* Ti2Ge5C7 in R3m: DFT (r2SCAN) lattice parameter along the a axis 3.260 Å, c 56.16 Å, mass density 5.232 g/cm³, average nearest-neighbor distance 1.989 Å, shortest bond length from C to its first coordination sphere 1.964 Å, first-shell C bond distance (max.) 2.067 Å
* ordered PbS0.2Se0.6Te0.2 in #107: hybrid DFT (HSE06) ΔE_f -0.55 eV atom⁻¹
* AgAlTe2 (silver aluminium telluride) in #166: DFT (PBEsol) lowest zone-center optical phonon frequency (negative if imaginary) 61.50 1/cm, phonon-induced electrical resistivity parallel to the basal plane at 300 K 65.69 μΩ cm, phonon-induced electrical resistivity in the c direction at 300 K 50.60 μΩ cm, EPC constant λ 0.667, conduction-electron mean free path at 300 K 3.918 nm
* Br1 I1 S2 Ta1 in #2: rVV10 ΔE_f -0.93 eV atom⁻¹
* BaIrNiZn in R3m: DFT (r2SCAN) ρ(300 K) 32.6 μΩ cm
* O1 S1 Y1 in #64: DFT (r2SCAN) ΔE_f -2.92 eV atom⁻¹
* Al1 C1 Zr2 in #166: DFT (r2SCAN) basal-plane ρλ 14.20 10⁻¹⁶ Ω m², c-axis resistivity–mean free path product 57.59 10⁻¹⁶ Ω m²
* N3 Nb1 V1 Zr1 in #182: hybrid DFT (HSE06) average volume per atom 10.8 Å³/atom
* Al1 Cd1 Sb1 Se1 in #160, -1% biaxial strain in the (0001) plane: hybrid DFT (HSE06) calculated lowest direct bandgap 1.212 eV, strain-induced change in total energy 1.925 meV/atom, mean in-plane stress σ_∥ (positive = tensile) -1.074 GPa
* SrV2O6 (strontium metavanadate) in #12, at 4 GPa: DFT (r2SCAN) calculated lowest direct bandgap 2.916 eV
* Al1 As4 Ga1 In4 P2 in #8, +1.5% biaxial strain in the (001) plane: DFT (r2SCAN) average volume per atom 26.2 Å³/atom
* rock-salt InAs in Fm-3m, +2% biaxial strain in the (001) plane: PET-OMat-S (machine-learned potential) strain-induced change in total energy 7.455 meV/atom, mean in-plane stress σ_∥ (positive = tensile) 2.337 GPa
* Cd1 Ga3 Sc2 in #156: DFT (PBEsol) basal-plane ρλ 16.34 10⁻¹⁶ Ω m², c-axis resistivity–mean free path product 49.46 10⁻¹⁶ Ω m², polycrystalline Poisson's ratio ν (Hill average) 0.239, v_L (polycrystal) 5.009 km s⁻¹, shear sound speed (polycrystalline) 2.934 km s⁻¹, Debye temperature Θ_D from the average sound velocity 368.0 K
* L12 NbIr3, +2% uniaxial strain along [110]: DFT (r2SCAN) density of electronic states g(E) within roughly 0.2 eV on either side of the Fermi level 0.356 states/eV per atom, mean magnitude of the group velocity on the Fermi surface 6.457 10⁵ m/s, strain-induced change in total energy 9.841 meV/atom, uniaxial stress σ (positive in tension) 10.32 GPa
* 2H-molybdenum ditelluride in #194, +1% uniaxial strain along [11-20]: r2SCAN+rVV10 lattice parameter along the a axis 3.549 Å, c 14.18 Å, mass density 7.497 g/cm³, average nearest-neighbor distance 2.721 Å, shortest bond length from Mo to its first coordination sphere 2.721 Å, first-shell Mo bond distance (max.) 2.729 Å; vs experiment: unstrained MoTe2 (P63/mmc): density 7780 kg/m³; unstrained MoTe2 (P63/mmc): a = 3.52, c = 13.91 Å (single crystal, 100 K, single-crystal X-ray diffraction)
* As2 Ga6 P3 Sb1 in #115: DFT (r2SCAN) conduction-band effective mass 0.10 m0
* Ag1 Ca1 In1 Zn1 in #216: hybrid DFT (HSE06) B_0 52 GPa
* As1 Br5 Rb2 in #107: DFT (r2SCAN) ΔE_f -1.38 eV atom⁻¹
* Ag1 Cs3 Te1 in #176, -0.5% uniaxial strain along [0001]: SevenNet-0 (machine-learned potential) (remark: without LO-TO splitting) highest phonon wavenumber at q = 0 (without LO–TO splitting) 185 1/cm
* O11 Sc2 Si3 Sn1 in #1: rVV10 ΔE_f -2.78 eV atom⁻¹
* hexagonal dicobalt germanide: hybrid DFT (HSE06) lowest zone-center optical phonon frequency (negative if imaginary) 83.09 1/cm
* ε-dititanium nitride in #136: DFT (PBEsol) density of electronic states g(E) within roughly 0.4 eV on either side of the Fermi level 0.503 states/eV per atom, highest Gamma-point phonon wavenumber of the calculated cell 657.8 1/cm
* Ag1 S1 Sc1 Se1 in #8, -1% biaxial strain in the (010) plane: MACE-MPA-0 (machine-learned potential) (remark: without LO-TO splitting) highest phonon wavenumber at q = 0 (without LO–TO splitting) 273 1/cm
* Cd1 F6 Si1 in #148: DD-PBE0 calculated bandgap energy 11.42 eV
* Cl6 In2 Zr1 in #164: rVV10 orientationally averaged effective hole mass (harmonic average) 0.818 m0, G_VRH 5.00 GPa, Young's modulus E in the Hill approximation 13.93 GPa, elastic modulus C11 40.85 GPa, elastic modulus C12 16.95 GPa
* ZnSiN2 (zinc silicon nitride) in #122, -1% biaxial strain in the (110) plane: HISS average volume per atom 9.9 Å³/atom
* Ag1 Ca2 Y1 in #99: TPSS average volume per atom 31.9 Å³/atom
* ordered Hf0.5Ti1.5Zr2N in #69: PET-MAD-S 1.6 (machine-learned potential) G_VRH 62.92 GPa, Young's modulus E in the Hill approximation 163.3 GPa, highest Gamma-point phonon wavenumber of the calculated cell 560.0 1/cm, E_mix (ref. Hf2Zr2N and Ti2Zr2N, both P4/mmm) 0.265 meV/atom, polycrystalline Poisson's ratio ν (Hill average) 0.298, v_L (polycrystal) 5.571 km s⁻¹
* Rh1 W3 in #223: DFT (PBEsol) density of electronic states g(E) within roughly 0.2 eV on either side of the Fermi level 1.111 states/eV per atom, G_VRH 130.7 GPa, Young's modulus E in the Hill approximation 344.7 GPa, elastic modulus C11 613.5 GPa, elastic modulus C12 167.4 GPa, elastic modulus C44 90.01 GPa
* C3 Ta5 V1 in #156: PBEsol+DMFT highest long-lived on-site d-electron moment in the paramagnetic (PM) phase 0.118 μ_B, largest equal-time local magnetic moment of any d shell 1.777 μ_B, effective mass enhancement 1.087
* Au1 Br2 Cl1 Na4 in #10: DFT (r2SCAN) lowest zone-center optical phonon frequency (negative if imaginary) 44.40 1/cm, average high-frequency dielectric constant 3.284, long-wavelength index of refraction (isotropic average) 1.812
* Ag1 B1 C4 N2 P2 in #35: AM05 orientationally averaged effective hole mass (harmonic average) 1.828 m0